r²SCAN gives Cu2ZnSnSe3S in No. 8 an E_f of -0.5 eV atom⁻¹. LDA gives Cs2MgI3Cl in No. 71 (remark: doubtful: it includes the strain energy of another functional's geometry) an E_f of -1.8 eV atom⁻¹. PBEsol predicts that the Ta-Mo-Co compound TaMoCo4 in No. 216 has an E_f of -0.1 eV atom⁻¹. r²SCAN gives hexagonal MoTe2 (remark: doubtful: it includes the strain energy of another functional's geometry) an E_f of -0.3 eV atom⁻¹. In experiments on MoTe2 (P21/m), the formation enthalpy is -0.2902 eV/atom (powder, 298.15 K, quoted from O'Hare and Hope). HSE06 gives the Y-Rh-Au-In compound YRhAuIn in No. 47 an E_f of -0.7 eV atom⁻¹. OFR2 gives the Sc-Ru-Ir compound Sc2RuIr in No. 123 an E_f of -0.8 eV atom⁻¹. r²SCAN gives zirconium titanium nitride (ZrTiN2) in No. 123 an E_f of -1.9 eV atom⁻¹. PBEsol gives Zn4S3Te in No. 38 an E_f of -0.7 eV atom⁻¹.